{"compound": "AgCuAl2", "space_group": "Pmmm", "method": "DFT-HSE06", "computed band gap [eV]": 0.00}
{"compound": "AuAgTe4", "space_group": "P2/c", "measured": "band gap 0 eV (metallic, no gap)", "method": "DFT-PBEsol", "computed band gap [eV]": 0.00}
{"compound": "BaZnO2", "space_group": "P3_121", "system": "uniaxial strain ε = -2.4% along [0001]", "method": "EV93", "computed band gap [eV]": 2.96}
{"compound": "Ti4WRu", "space_group": "P4/mmm", "method": "optB88-vdW", "computed band gap [eV]": 0.00}
{"compound": "Ca6HfSe7S", "space_group": "I4mm", "method": "DD-RSH-CAM", "computed band gap [eV]": 3.38}
{"compound": "Na2MoO2Se2", "space_group": "C2/c", "method": "DFT-HSE06", "remark": "doubtful: it relaxed to a cell whose proportions differ from the given one's by over 8%", "computed band gap [eV]": 2.42}
{"compound": "BaLaAgS3", "space_group": "Cmcm", "method": "LDA (VWN)", "computed band gap [eV]": 1.78}
{"compound": "Y2ScCu2AgO6", "space_group": "C2", "method": "DFT-HSE06", "computed band gap [eV]": 3.76}
{"compound": "wurtzite ZnTe", "space_group": "P63mc", "system": "+4.5% uniaxial strain along [0001], other dimensions held", "measured": "ZnTe (P63mc): band gap 2.3 eV (nanostructure, micro-photoluminescence of single nanowires at room temperature)", "method": "WC", "computed band gap [eV]": 0.83}
{"compound": "SnGe5Pb2", "space_group": "R3m", "method": "HSE12", "computed band gap [eV]": 0.00}
{"compound": "Cd2Zn2SeS3", "space_group": "C2", "method": "DFT (LDA)", "computed band gap [eV]": 1.00}
{"compound": "NaSbSe3", "space_group": "C2/m", "system": "constrained to the NaPSe3 lattice", "method": "DFT-PBEsol", "computed band gap [eV]": 0.19}